Computed values

With optB88-vdW, we obtain for molybdenum monophosphide in Pnma, no. 62 a mean atomic volume of 15.0 Å³/atom. Measurements on MoP (P-6m2) find a volume of 14.35 Å³/atom (diffraction).
Calculations on GaZr4C in P4/mcc, no. 124 with DFT (PBEsol) yield a mean atomic volume of 17.2 Å³/atom.
Calculations on PtTa in Pmma, no. 51 with EAM (force field) (remark: doubtful: it relaxed to a cell whose proportions differ from the given one's by over 8%) yield a mean atomic volume of 16.6 Å³/atom.
With optPBE-vdW, we obtain for GaCo4 in I4/m, no. 87 a mean atomic volume of 11.4 Å³/atom.
Calculations on Ga4Ge4Te3S in Pm with r2SCAN+D3(BJ) yield a mean atomic volume of 26.4 Å³/atom.
Calculations on VNb4C5 in C2/m, no. 12 with MACE-MPA-0 (machine-learned potential) yield a mean atomic volume of 11.0 Å³/atom.
With DFT (PBEsol), we obtain for NiBaGe in Pnma, no. 62 a mean atomic volume of 24.1 Å³/atom. In experiments on it, the volume is 25.03 Å³/atom (293 K, diffraction).
With DFT (PBEsol), we obtain for ordered Nb3In0.5Ga0.5 in Pm-3, no. 200 a mean atomic volume of 17.4 Å³/atom.
Calculations on magnesium gallium selenide in P-42m, no. 111 with SevenNet-0 (machine-learned potential) yield a mean atomic volume of 26.3 Å³/atom.
With r2SCAN+D3(BJ), we obtain for Bi2Sb4S3Te6 in Cm, no. 8 a mean atomic volume of 30.7 Å³/atom.
Calculations on CdK2GeSe4 in I-42m, no. 121 with HSE06 hybrid DFT yield a mean atomic volume of 28.3 Å³/atom.
With r2SCAN+D3(BJ), we obtain for BaPb3O4 in Pm a mean atomic volume of 19.3 Å³/atom.